Simulation summary

PBE0 predicts that ZnMoO4 in P-1 has a theoretical E_g (direct) of 6.13 eV. Experimentally, it has an optical gap of 3.96 eV (roughly, as the cut-off of a 2 mm thickness, at an unstated temperature, by optical transmission, on a single crystal).
HSE06+D3 gives fangite (Tl3AsS4) a V/N of 26.4 Å^3/atom. In the lab, Tl3AsS4 (Pnma) shows a volume of 27.39 Å³/atom (diffraction).
r2SCAN+D4 predicts that Ba3InS4Cl in I4/mcm has a lattice constant a of 8.366 Å and a c-axis lattice parameter of 14.454 Å. Experimentally, Ba3InS4Cl (I4/mcm) has a = 8.361, c = 14.381 Å (296 K, diffraction).
B3LYP gives full-Heusler Rh2MnGe a formation enthalpy of -0.67 eV/atom.
vdW-DF2 predicts that zircon-type yttrium orthovanadate (remark: without LO-TO splitting) has a highest phonon wavenumber at q = 0 (without LO–TO splitting) of 850 1/cm. Experimentally, it has a highest zone-centre phonon of 891.1 cm⁻¹ (Raman).
HSEsol predicts that wolframite-type magnesium molybdate in P2/c (remark: of the electrons alone, at long wavelengths) has a refractive index n of 2.06 and an optical birefringence of 0.219. When MgMoO4 (C2/m) is measured, the refractive index is 1.84 (powder, at 589 nm, greatest principal value, grain immersion in white light).
optB88-vdW gives cubic uranium nitride a lattice constant a of 4.879 Å. Experiment gives UN (Fm-3m) a = 4.889 Å (polycrystal, 92.2% dense, X-ray diffraction).
r²SCAN predicts that Be4Si2O7(OH)2 in Cmc21 has a lattice constant a of 8.703 Å, a b-axis length of 15.224 Å and a c-axis lattice parameter of 4.564 Å. Experimentally, Be4Si2O7(OH)2 (Cmc21) has a = 8.713, b = 15.268, c = 4.568 Å (diffraction, on the paper's own axes).